Simulation summary

Formula  Symmetry  System  Method  Result  lab value
tetragonal MgMo2Si2  P4/mbm  Mo-site Ta, 1/12 substitution  DFT (PBEsol)  density of states N(E) averaged over approximately EF ± 0.4 eV 0.257 states/eV per atom  -
Mg5Zn4  I4/mmm  Cd substituting for Zn, 1 in 12  HISS  density of states N(E) averaged over approximately EF ± 0.4 eV 0.291 states/eV per atom  -
hexagonal lithium cadmium borate  -  Cd-site Ga, 1/6 substitution  DFT (PBEsol)  substitutional energy 0.2 eV  -
YbIr  -  (110) slab, thickness ≈ 12 Å  HSE12  E_vac − EF 3.4 eV  -
tetragonal Rb4OBr2  I4/mmm  -  optPBE-vdW  E_f -1.7 eV/atom  -
hexagonal tungsten ditelluride  P-6m2  2D sheet, 2-layer stack  HSE06 hybrid DFT  computed band-gap energy 1.4 eV  WTe2 (Pmn21): band gap = 0.07 eV (nanostructure, 1 layer, micro-focus laser ARPES at 30-40 K)
ScRh6Ga5  Cmmm  -  PET-OMat-S (machine-learned potential)  bulk modulus B 170 GPa  -
LaAuIn5  P4/mmm  Cd substituting for In (12-fold site), 1 in 20  DFT (PBEsol)  substitutional energy 0.1 eV  -
monoclinic Sr4RhAg  C2/c  (010) surface plane, thickness t = 14.4 Å  DFT (PBEsol)  surface energy σ 0.4 J m⁻²  -
delafossite AgInO2  R-3m  Cd substituting for In, 1 in 7  r2SCAN meta-GGA  substitutional energy 2.6 eV  -
orthorhombic Sr2Zn5Sn3  Cmm2  Sr-site Ca (next to 4 Sn and 12 Zn), 1/6 substitution  PET-MAD-S 1.6 (machine-learned potential)  substitutional energy 0.3 eV  -
monoclinic CsTaAsPO8  Cm  -  HSE06 hybrid DFT  computed band-gap energy 5.2 eV  -